DFT results

With DFT-PBEsol, we obtain for Mg3SeTe2 (space group Imm2) (+3% uniaxial strain along [100], other dimensions held) a lowest zone-center optical phonon frequency (negative if imaginary) of 52.62 1/cm and a mean clamped-ion dielectric constant of 5.395.
Calculations on a freestanding sheet of InAlSTe<sub>2</sub> with PW91 yield a DOS near E<sub>F</sub> (about ±0.2 eV) of 0.287 states/eV per atom.
With PET-OMAD-S (machine-learned potential), we obtain for Pd<sub>5</sub>IrGeSi<sub>2</sub> (space group No. 38) (+1.5% (010) biaxial strain) an average volume per atom of 14.4 Å^3/atom.
With PET-OMAD-S (machine-learned potential), we obtain for CuGaPCl (space group I212121) (-1% biaxial strain in the (001) plane) an average volume per atom of 20.0 Å^3/atom.
Calculations on CdZn2O3 (space group Cm) with HSE06@PBE yield a theoretical band gap of 1.76 eV.
With PBE+D3(BJ), we obtain for wurtzite MgTe (space group P63mc) a total energy per atom referenced to the zinc-blende (B3) structure of -0.88 meV atom⁻¹.
With r²SCAN+D4, we obtain for AlN (space group F-43m) an isotropic Poisson ratio (VRH) of 0.242, a Vickers hardness H<sub>V</sub> from an empirical formula of 20.32 GPa, a polycrystalline P-wave velocity of 10.95 km s⁻¹, a S-wave velocity of the polycrystalline material of 6.392 km s⁻¹ and a θ<sub>D</sub> from the mean sound velocity of 969.1 K. When AlN (P63mc) is measured, the Poisson's ratio is 0.26, the longitudinal speed of sound is 10400 m/s, or 10.4 km/s (single crystal, thickness extensional mode) and the Debye temperature is 950 K. When AlN (hexagonal, P63mc) is measured, the Knoop hardness is 1230 kgf/mm² (load 1 kgf). When AlN (wurtzite, P63mc) is measured, the transverse speed of sound is 6333 m/s, or 6.333 km/s.
Calculations on Co2Au (space group I4/mmm) with DFT (LDA) (remark: doubtful: it includes the strain energy of another functional's geometry) yield a formation energy from the elements of 0.24 eV/atom.
With PBE+D3(BJ), we obtain for 2H-PbI<sub>2</sub> (remark: without LO-TO splitting) a highest Γ-point phonon frequency of 111 1/cm. As measured, PbI2 (P-3m1) has a highest zone-centre phonon of 93.97 cm⁻¹ (film, Raman spectroscopy).
With PBE+D3(BJ), we obtain for a sheet of SnGeSeTe (+1.6% uniaxial strain in its plane, at right angles to a shortest lattice vector) (remark: doubtful) an electron affinity χ of 3.51 eV.
With PET-OMat-S (machine-learned potential), we obtain for Fe4GeSi3 (space group R3) (+2% biaxial strain in the (0001) plane) a strain energy per atom of 11.05 meV atom⁻¹ and a mean in-plane normal stress in the tension-positive convention of 7.494 GPa.
Calculations on MgCdHgTe<sub>3</sub> (space group No. 156) with DFT-PBEsol yield a bulk elastic modulus of 40 GPa.
Calculations on Fe<sub>4</sub>Pt (space group No. 139) with EAM (force field) yield a bulk elastic modulus of 210 GPa.
Calculations on Pb<sub>2</sub>HfTiO<sub>6</sub> (space group No. 123) with DFT-PBEsol (remark: doubtful: the differences between the cells may be largely numerical noise or rounding) yield a reciprocal of the direction-averaged inverse hole effective mass of 0.425 m_0.
Calculations on Ba<sub>3</sub>O<sub>2</sub>S (space group No. 139) with DFT-PBEsol yield a lowest zone-center optical phonon frequency (negative if imaginary) of -109.2 1/cm.
Calculations on SnReSe<sub>4</sub> (space group No. 10) with DFT-PBEsol yield a magnetization M of 0.12 μB/atom.
With DFT-PBEsol, we obtain for MnSn (space group No. 198) a theoretical band gap of 0.00 eV.
Calculations on WO<sub>2</sub> (space group No. 194) with rVV10 (remark: without LO-TO splitting) yield a highest Γ-point phonon frequency of 695 1/cm.
With DFT-PBEsol, we obtain for CaY<sub>2</sub>FeO<sub>6</sub> (space group No. 148) an average volume per atom of 12.1 Å^3/atom.
With DFT (LDA), we obtain for Fe<sub>3</sub>Ir<sub>4</sub>Ni<sub>2</sub>Si<sub>3</sub> (space group No. 164) a spin polarization around the Fermi energy of -44.68 % and a largest local spin magnetic moment μ<sub>spin</sub> of 2.721 Bohr magnetons.
Calculations on ZnSn<sub>3</sub>O<sub>4</sub> (space group No. 107) with PBE+D3(BJ) (remark: doubtful: the cell is unstable against strain in DFT) yield an elastic tensor component C<sub>11</sub> of 162.9 GPa, an elastic tensor component C<sub>12</sub> of -0.06 GPa, an elastic tensor component C<sub>13</sub> of 9.74 GPa, an elastic tensor component C<sub>33</sub> of 35.45 GPa and an elastic tensor component C<sub>44</sub> of 4.49 GPa.
With AM05, we obtain for VTaSi<sub>4</sub> (space group No. 12) (remark: doubtful: the average over energy may be far from the value at the Fermi level itself, and can even change the other way) a DOS near E<sub>F</sub> (about ±0.2 eV) of 0.336 states/eV per atom.
With DFT-PBEsol, we obtain for Mo<sub>2</sub>SiN (space group No. 123) a theoretical band gap of 0.00 eV.
Calculations on InLiH<sub>2</sub>F<sub>2</sub> (space group No. 160) (external pressure of 8 GPa) with DFT-PBEsol yield an average volume per atom of 9.7 Å^3/atom.